Computed values

FePt$_{3}$ (space group P4/mmm, no. 123) by GGA-PBEsol -> atomic volume 14.3 Å^3/atom; vs lab value: FePt3 (Pm-3m): volume = 14.42 Å³/atom (diffraction)
N$_{3}$Sc$_{2}$Y (space group P$\bar{3}$m1, no. 164) by GGA-PBE -> atomic volume 12.6 Å^3/atom
CoNi$_{2}$ (space group Fm$\bar{3}$m, no. 225) by optB86b-vdW -> average band velocity magnitude at E$_{F}$ 1.339 10⁵ m/s, spin polarisation of the electronic states near the Fermi level -79.22 %, largest on-site spin moment 1.728 μB
AlInO$_{4}$Zn (space group R3m, no. 160) by GGA-PBEsol -> CBM effective mass 0.26 m_0
Mo$_{4}$W$_{3}$ (space group R3m, no. 160), +1.5% uniaxial strain along [0001] by GGA-PBEsol -> average transverse strain -0.460 %
Nb$_{2}$S$_{7}$Sr$_{3}$ (space group C2/m, no. 12) by PET-OMat-S (machine-learned potential) -> Voigt–Reuss–Hill shear modulus 26.31 GPa, VRH-averaged elastic modulus E 70.24 GPa, polycrystalline Poisson's ratio ν (Hill average) 0.335, longitudinal wave velocity of the polycrystalline aggregate 5.228 km s⁻¹, polycrystalline shear wave velocity 2.607 km s⁻¹, Debye temperature derived from elastic moduli 301.6 K
B$_{3}$N$_{2}$P (space group Cm, no. 8) by GFN1-xTB (tight binding) (remark: without LO-TO splitting) -> top zone-centre optical mode 1148 1/cm
NbO$_{8}$Ti$_{3}$ (space group P2/m, no. 10), +0.5% biaxial strain in the (010) plane by GGA-PBEsol -> atomic volume 10.8 Å^3/atom
O$_{2}$Ti (anatase), -1.5% uniaxial strain along [001] by GGA-PBE -> lattice parameter along the a axis 3.820 angstrom, c 9.566 angstrom, calculated density 3.801 g/cm^3, average nearest-neighbour interatomic distance 1.951 angstrom, shortest center-to-vertex distance in the Ti coordination polyhedron 1.951 angstrom, longest Ti bond length in the first coordination shell 1.993 angstrom; vs lab value: unstrained O2Ti (anatase, I41/amd): a = 3.784, c = 9.515 Å, density = 3.899 g/cm³ (calculated from X-ray cell)
ordered In$_{0.4}$Al$_{0.6}$P$_{0.6}$As$_{0.4}$ (space group R3m, no. 160) by RPBE -> CBM effective mass 0.10 m_0
Cd3ZnS4 (space group P-43m), on the lattice of Cd3ZnSe4 by PBEsol+D3(BJ) -> K$_{0}$ 36 GPa
Co$_{2}$Fe$_{2}$NiPt (space group Amm2, no. 38), -1.2% biaxial strain in the (010) plane by PET-OMat-S (machine-learned potential) -> atomic volume 11.9 Å^3/atom